Calculated properties

| crystal | symmetry | system | functional | remark | result | measured |
|---|---|---|---|---|---|---|
| alpha-GeSe | Pnma | sheet, 3 layers | PBE0@PBE | - | conduction band minimum below the vacuum level 3.13 eV | GeSe (Pnma): electron affinity = 4.27 eV (ionisation energy less the band gap) |
| Si7C | P-43m, No. 215 | - | MACE-MPA-0 (machine-learned potential) | - | mean atomic volume 17.3 A^3/atom | - |
| Ti3CrN4 | C2/m | - | SevenNet-0 (machine-learned potential) | without LO-TO splitting | highest phonon wavenumber at q = 0 (without LO–TO splitting) 545 cm-1 | - |
| 4H-silicon carbide | - | neutral C vacancy (V_C) (site 2 of 2), C-rich chemical potentials, 32 atoms per supercell, biaxial ε_∥ = -0.75% in (0001) | LDA | doubtful: it includes the strain energy of another functional's geometry | formation energy 4.08 eV | - |
| rock-salt silver chloride | - | (110) slab, film thickness 3.9 Å | HSE06@PBE | - | calculated direct gap E_g,dir 3.214 eV | bulk AgCl (Fm-3m): smallest direct gap = 5.1 eV (roughly, at an unstated temperature, from the absorption edge) |
| nickel | - | (111) slab, film thickness 4.0 Å | PBEsol | - | average DOS within approximately ±0.2 eV of the Fermi level 1.809 states/eV per atom; spin polarisation in the vicinity of the Fermi level -80.91 %; maximum local spin moment 0.706 μ_B | - |
| A15 Mo3Os | Pm-3n | neutral Mo vacancy, 32-atom cell | PBEsol | - | average DOS within approximately ±0.4 eV of the Fermi level 0.934 states/eV per atom | - |
| Zr3Cl2F4 | - | two-dimensional (2D) nanosheet | PBEsol+SOC | - | conduction band minimum below the vacuum level 2.89 eV | - |
| MnFePdSi | F-43m, No. 216 | - | MACE-MPA-0 (machine-learned potential) | - | bulk modulus K 156 GPa | - |
| SnSi7 | P3m1, No. 156 | neutral Si vacancy (V_Si) (site 3 of 7), periodic cell with 32 atoms | PBEsol | - | average DOS within approximately ±0.4 eV of the Fermi level 0.191 states/eV per atom | - |
| C49 TiSi2 | Cmcm | (100) surface, 7.0 Å film | PBEsol | - | γ_surf 2.23 J m-2 | - |
| B27 titanium monosilicide | - | (010) slab, film thickness 3.6 Å | PET-OMat-S (machine-learned potential) | - | γ_surf 1.90 J m-2 | - |
| zinc-blende InAs | F-43m | - | MACE-MPA-0 (machine-learned potential) | - | bulk modulus K 53 GPa | bulk modulus = 57.94 GPa |
| titanium dioxide-II | Pbcn, No. 60 | (100) slab, film thickness 4.6 Å | revPBE | - | ionization potential 7.78 eV | TiO2 (anatase, I41/amd): ionisation energy = 7.3 eV (valence band maximum relative to vacuum) |
| Nb2W3 | I4/mmm | - | LDA | - | average DOS within approximately ±0.4 eV of the Fermi level 0.556 states/eV per atom | - |
| Al2CS | R3m | - | PBEsol | - | calculated direct gap E_g,dir 1.676 eV | - |
| zinc-blende aluminum phosphide | F-43m, No. 216 | neutral Al vacancy (V_Al), Al-rich case, periodic cell with 32 atoms | PBEsol | doubtful | formation energy 5.21 eV | - |
| MoAsBr | R3m | sheet, 1 layer | rev-vdW-DF2 | - | calculated direct gap E_g,dir 0.729 eV | - |
| HfRu | - | (110) thin film, about 11 Å thick, with lithium in place of the outermost hafnium | PBE | - | work function φ 3.91 eV | - |
| SnBiSbS4 | R3m, No. 160 | two-dimensional (2D) nanosheet, thickness of 2 layers | rev-vdW-DF2 | - | mean NN distance 2.786 Å; vertical distance between the top and bottom atoms 22.67 Å; average spacing between adjacent layers 12.66 Å | - |
| WC-type niobium nitride | - | (11-20) slab, film thickness 8.8 Å | optB88-vdW | - | average DOS within approximately ±0.2 eV of the Fermi level 0.571 states/eV per atom | - |
| SiPb | P6_3mc, No. 186 | (11-20) slab, film thickness 6.6 Å | PBE+D3(BJ) | doubtful | average DOS within approximately ±0.2 eV of the Fermi level 0.455 states/eV per atom | - |
| β-zirconium monosilicide | - | - | PBEsol | - | ΔH_f -1.03 eV per atom | ZrSi (phase not stated): formation enthalpy = -159 kJ/mol, or -0.824 eV/atom |
| MnP-type PdSi | Pnma | Sb substituting for Si, 1 in 16 | PBEsol | - | lattice constant a 5.623 Å; lattice parameter b 3.455 Å; unit-cell edge length c 6.122 Å; ⟨d⟩ from the doped site to its 8 NNs 2.706 Å; relative variation of the volume per atom 2.350 % | - |